Crystal  Symmetry  System  experiment  Theory  Remark  Bulk resistivity at room temperature [micro-ohm cm]
rhombohedral NiRu  R3̄m, no. 166  -  -  DFT-PBEsol  -  10.5
AlB2-type YB2  P6/mmm  -2.4% biaxial strain in the (0001) plane  unstrained YB2 (P6/mmm): resistivity = 39 μΩ cm (300 K)  DFT-PBEsol  -  12.2
purple plague (AuAl₂)  -  -  resistivity = 8 μΩ cm  DFT (r2SCAN)  -  5.9
hexagonal MoSb  P6̄m2, no. 187  -  -  DFT (r2SCAN)  -  23.1
cubic TaC  -  -  resistivity = 25 μΩ cm (cubic (A1))  DFT-PBEsol  -  15.0
Ir  -  -1.5% biaxial strain in the (001) plane  unstrained Ir (A1 (fcc), Fm-3m): resistivity = 4.93 μΩ cm (273 K)  DFT-PBEsol  -  4.0
rutile-type IrO₂  -  -  resistivity = 50 μΩ cm (300 K)  DFT (r2SCAN)  -  8.6
NiRuAl  P3m1  on the lattice of NiCuAl  -  DFT-PBEsol  doubtful: the k-mesh, or the interpolation on it, may be too coarse  31.3
orthorhombic TaNbCN  Pmm2, no. 25  -  -  DFT-PBEsol  -  21.1
cubic Na  Im3̄m, no. 229  +6.75% shear strain between [110] and [001]  unstrained Na (Im-3m): resistivity = 4.88 μΩ cm (298 K)  DFT-PBEsol  -  3.7
trigonal HfTaCN  P3m1, no. 156  -  -  DFT (r2SCAN)  -  28.9
D022 NbAl3  I4/mmm  -  -  DFT (r2SCAN)  doubtful  21.8
rock-salt ZrC  Fm-3m  at 2 GPa  ZrC (Fm-3m) at ambient pressure: resistivity = 63.4 μΩ cm (293 K)  DFT (r2SCAN)  -  17.5
HfZrC  R3m  on the lattice of HfTiC  -  DFT-PBEsol  -  14.9
Pt  -  -  resistivity = 9.8 μΩ cm (annealed)  DFT-PBEsol  -  8.3
orthorhombic WTaC₂  Pmm2, no. 25  -  -  DFT-PBEsol  -  26.5